Simulation summary

According to r²SCAN, RbLiO [Pnma] has an electronic permittivity by r2SCAN of 2.94.
According to RPBE, a (001) slab of Pd<sub>6</sub>AsS [P2<sub>1</sub>/c] has an adsorption energy of H by RPBE of -0.06 eV.
According to r2SCAN+rVV10, KNbO<sub>2</sub> [P2<sub>1</sub>/m] has a bulk modulus of 139 GPa.
According to RPBE, the (101) surface of Ni2Pt9CuZn3Al [Pmmm] (remark: on the NiPt5ZnAl side of (101), O next to Al, H to Pt) has a barrier to splitting gaseous H2O in RPBE of 0.25 eV, a barrier to splitting adsorbed H2O in RPBE of 0.51 eV, a transition-state energy for splitting H2O in RPBE of 0.25 eV and an energy of H2O's fragments side by side in RPBE of -0.30 eV.
At the r²SCAN level, a (111) slab of double perovskite tricalcium tungstate shows a surface energy of 1.20 J/m2.
At the r2SCAN+rVV10 level, uranyl sulfate (UO<sub>2</sub>(SO<sub>4</sub>)) [P2<sub>1</sub>/c] shows a volume of 14.8 Å³/atom. In the lab, it shows a volume of 15.08 Å³/atom (diffraction).
According to r²SCAN, Na<sub>2</sub>YIr<sub>4</sub>Si<sub>4</sub> [I4/mmm] has a magnetic moment of 0.00 μB/atom.
At the r²SCAN level, a (210) slab of zinc-blende GeSi shows a surface energy of 1.38 J/m2.
At the r²SCAN level, Ca<sub>2</sub>ZnGeO<sub>5</sub> [Pnma] shows a volume of 11.9 Å³/atom.
At the r²SCAN level, KCoO<sub>2</sub> [P4/nmm] shows a formation energy of -1.46 eV/atom.
According to r2SCAN+rVV10, GaAl<sub>3</sub>Sb<sub>4</sub> [P-43m] has a formation energy of -0.22 eV/atom.
According to r2SCAN+U+rVV10, Co<sub>12</sub>[BO(OH)<sub>2</sub>](OH)<sub>23</sub> [P1] has a formation energy of -1.17 eV/atom.